Crystal, Space group, Case, Theory, Remark, Result, experiment
Au2In3Sn2, I4mm, -, PBEsol, -, ΔH_f -0.08 eV atom⁻¹, -
Pd2AuTe6, P-31m, -2.4% (0001) biaxial strain, r2SCAN+rVV10, -, "E(ε) − E(0) 11.46 meV atom⁻¹; average in-plane normal stress (+ tensile, − compressive) -3.097 GPa", -
YZrSbO6, P-31c, -, vdW-DF-cx, doubtful: it includes the strain energy of another functional's geometry, ΔH_f -2.75 eV atom⁻¹, -
Y2MnPd4As3, P-4m2, -, SevenNet-l3i5 (machine-learned potential), without LO-TO splitting, highest optical phonon frequency at Γ 251 1/cm, -
Ti3Pt12Cu, P4/mmm, -, PBEsol, -, elastic stiffness constant C33 368.8 GPa; elastic stiffness constant C44 136.8 GPa; Poisson's ratio (Hill) 0.315; polycrystalline longitudinal sound velocity 4.770 km/s; transverse elastic wave velocity in the polycrystal 2.481 km/s; Debye characteristic temperature from elastic data 337.8 K, -
Y4Zn3Ga, R-3m, +3.6% uniaxial strain along [1-100], PBEsol, -, "density of states within about 0.2 eV of the Fermi energy 0.950 states/eV per atom; E(ε) − E(0) 8.250 meV atom⁻¹; σ (uniaxial, tension positive) 3.307 GPa", -
Au3Ni4, C2/m, no spin, TM, -, calculated energy gap 0.00 eV, -
SbS2, C2/m, -, LAK, -, calculated min. direct gap 1.996 eV, -
orthorhombic BaSi2, Pnma, -0.75% biaxial strain in the (010) plane, B1WC, -, calculated min. direct gap 1.604 eV, "BaSi2 (Pnma): smallest direct gap 1.39 eV (film, 500 nm, 295 K, direct absorption edge from photocurrent spectrum)"
LaFeNb2O7Br, P4/mmm, -, r2SCAN, -, mass density 5.271 g/cc; ⟨d_NN⟩ 2.058 Å; length of lattice vector a 3.896 Å; c 11.88 Å; mean Fe-site bond distance (CN = 2) 1.912 Å, -
bcc Ag, -, +1.2% axial strain in the [001] direction, OFR2, -, V/N 16.8 Å³ per atom, unstrained Ag (Fm-3m): volume 17.06 Å³/atom (diffraction)
N, Immm, -, rev-vdW-DF2, -, V/N 20.7 Å³ per atom, -
Cd6SnS3Se4, Cm, +2% (001) biaxial strain, HSE06, doubtful, calculated energy gap 0.42 eV, -
HfSiGe2, Amm2, -, PET-OMat-S (machine-learned potential), -, ΔH_f 0.25 eV atom⁻¹, -
Ta4Al3, I4/mmm, -, r2SCAN, -, ΔH_f -0.15 eV atom⁻¹, -
MnPt3Se8, C2/m, -, optB88-vdW, doubtful: it includes the strain energy of another functional's geometry, ΔH_f -0.33 eV atom⁻¹, -
TaSn2S3Te2Se, Cm, -, r2SCAN+rVV10, doubtful, density of states within about 0.2 eV of the Fermi energy 0.328 states/eV per atom, -
Nb3Co2Mo2, R-3m, -, PBEsol, -, V/N 14.8 Å³ per atom, -
CS2, Pnma, -, LDA, -, V/N 22.2 Å³ per atom, -
Cd3S2Se, R3m, -, r2SCAN, -, directional harmonic mean hole mass ⟨1/m_h*⟩⁻¹ 0.353 m₀, -
Tl2RhF6, Fm-3m, -3% axial strain in the [110] direction, PBEsol+DMFT, -, largest long-lived d-shell local moment in the paramagnetic state 0.056 μ_B; largest instantaneous d-shell magnetic moment 0.945 μ_B; quasiparticle mass enhancement 1.008, -
Co7Ni5, Pmm2, -, MACE-MPA-0 (machine-learned potential), without LO-TO splitting, highest optical phonon frequency at Γ 260 1/cm, -
Ga2Al3As5, Cm, -, GFN1-xTB (tight binding), -, lowest zone-center optical phonon frequency (negative if imaginary) 54.20 1/cm, -
SnGe3, P-4m2, -, LDA, -, ΔH_f 0.04 eV atom⁻¹, -
MoCu3Te4, P-43m, -, r2SCAN, "doubtful: a missing or small moment may come from starting with too little spin, or none", ΔH_f -0.13 eV atom⁻¹, -
TiCr2NbO8, C222, at 4.5 GPa, vdW-DF-cx, -, net magnetization 0.42 μB per atom, -
ScInO3, Pmn21, on the lattice of YScO3, GW (G0W0 from r2SCAN), -, calculated energy gap 3.29 eV, -
MgHgBeS3, P3m1, -, PBEsol, without LO-TO splitting, highest optical phonon frequency at Γ 615 1/cm, -
InF3, R-3c, "+1.5% biaxial strain in the (0001) plane, other dimensions held", PBEsol, without LO-TO splitting, highest optical phonon frequency at Γ 584 1/cm, -
Cu2SiTe3, Cc, -, HSE06, -, mass density 5.672 g/cc; ⟨d_NN⟩ 2.536 Å; length of lattice vector a 7.246 Å; b lattice parameter 12.68 Å; c 7.234 Å; lattice angle β of the conventional cell 108.6 deg, Cu2SiTe3 (cubic): density 5.47 g/cm³ (possibly tetragonal)
Mg2ZrNi4Ge, P4/mmm, in the unit cell of Mg2ZrRh4Ge, r2SCAN, -, ⟨d_NN⟩ 2.655 Å; mean Ni-site bond distance (CN = 14) 2.870 Å, -
Hf2MoSiC4, P3m1, P3m1 order with 20% unlike pairs, HSE06, doubtful: it includes the strain energy of another functional's geometry, total energy with respect to the P3m1 configuration with 40% unlike-atom pairs 15.74 meV atom⁻¹, -